crystal	symmetry	theory	volume [Å³/atom]	lab value
hexagonal NbC	P63/mmc	hybrid DFT (HSE06)	11.0	NbC (Fm-3m): volume 11.16 Å³/atom (diffraction)